Computed values

Crystal & Symmetry & System & Functional & Result & measured \\
\hline
Ni2CuAl3 & P4mm & +1.6% uniaxial strain along [001] & PBEsol & lattice constant a 3.005 Å; lattice constant c 8.273 Å; density 5.819 g/cm³; mean distance to the nearest neighbour 2.450 Å; shortest distance from Ni to its first shell of neighbours 2.386 Å; longest distance from Ni to its first shell of neighbours 3.005 Å & - \\
Cd2SO & P4/mmm & +1% biaxial strain in the (110) plane & r2SCAN & lattice constant a 3.652 Å; lattice constant c 5.084 Å; density 6.683 g/cm³; mean distance to the nearest neighbour 2.542 Å; shortest distance from O to its first shell of neighbours 2.542 Å; longest distance from O to its first shell of neighbours 2.607 Å & - \\
thortveitite (Sc₂Si₂O₇) & C2/m & ε_biax = -1% in the (001) plane & PBEsol & lattice constant a 6.421 Å; lattice constant b 8.417 Å; lattice constant c 4.744 Å; density 3.421 g/cm³; mean distance to the nearest neighbour 1.712 Å; shortest distance from Sc to its first shell of neighbours 2.066 Å & Sc2Si2O7 (C2/m): a = 6.503, b = 8.498, c = 4.682 Å (structure refinement, on the paper's own axes); unstrained Sc2Si2O7 (thortveitite, C2/m): density 3.3 g/cm³ \\
tausonite (SrTiO₃) & - & ε_biax = -3% in the (111) plane & PBEsol & lattice constant a 3.846 Å; density 5.363 g/cm³; mean distance to the nearest neighbour 2.073 Å; shortest distance from Sr to its first shell of neighbours 2.672 Å; longest distance from Sr to its first shell of neighbours 2.767 Å; strain normal to the (111) plane 2.104 % & unstrained SrTiO3 (cubic perovskite, Pm-3m): a = 3.905 Å (single crystal, XRD); unstrained SrTiO3 (cubic, Pm-3m): density 5.1 g/cm³ (298 K) \\
Al2 Ga2 Ge1 O8 & C2/m & +1.2% strain applied along the [001] axis & PBE & lattice constant a 12.28 Å; lattice constant b 2.998 Å; lattice constant c 9.494 Å; density 4.590 g/cm³; mean distance to the nearest neighbour 1.827 Å; shortest distance from O to its first shell of neighbours 1.768 Å & - \\
C3 Ge5 & R3m & under 2 GPa & PBEsol & lattice constant a 2.821 Å; lattice constant c 47.48 Å; density 6.078 g/cm³; mean distance to the nearest neighbour 1.975 Å; mean distance from the Ge site to its first shell of neighbours 2.046 Å & - \\
Ag1 O2 Y1 & P6₃/mmc & - & PBE & lattice constant a 3.531 Å; lattice constant c 12.45 Å; density 5.649 g/cm³; mean distance to the nearest neighbour 2.126 Å; shortest distance from Y to its first shell of neighbours 2.290 Å; longest distance from Y to its first shell of neighbours 2.290 Å & - \\
MnNiP & P-62m & - & PBE & lattice constant a 5.861 Å; lattice constant c 3.457 Å; density 7.006 g/cm³; mean distance to the nearest neighbour 2.261 Å & - \\
Sc2S3 & C2/m & -0.5% uniaxial strain along [010] & PBE & lattice constant a 6.414 Å; lattice constant b 11.03 Å; lattice constant c 6.394 Å; density 2.898 g/cm³; mean distance to the nearest neighbour 2.561 Å; shortest distance from S to its first shell of neighbours 2.554 Å & unstrained Sc2S3 (Fddd): density 2.91 g/cm³ \\
Ge6 Mn6 Sc1 & P6/mmm & +3% strain applied along the [1-100] axis & PBE & lattice constant a 5.232 Å; lattice constant c 8.058 Å; density 7.175 g/cm³; mean distance to the nearest neighbour 2.537 Å; shortest distance from Ge to its first shell of neighbours 2.500 Å; longest distance from Ge to its first shell of neighbours 2.730 Å & unstrained Ge6 Mn6 Sc1 (HfFe6Ge6 type, P6/mmm): a = 5.176, c = 8.099 Å \\
WMoS3Te & P3m1 & - & PBE+D3(BJ) & lattice constant a 3.228 Å; lattice constant c 12.51 Å; density 7.410 g/cm³; mean distance to the nearest neighbour 2.460 Å & - \\
Ge3 Si1 Ti2 & C2 & -1% strain applied along the [001] axis & r2SCAN & lattice constant a 4.974 Å; lattice constant b 8.539 Å; lattice constant c 4.956 Å; density 6.186 g/cm³; mean distance to the nearest neighbour 2.579 Å; shortest distance from Ge to its first shell of neighbours 2.577 Å & - \\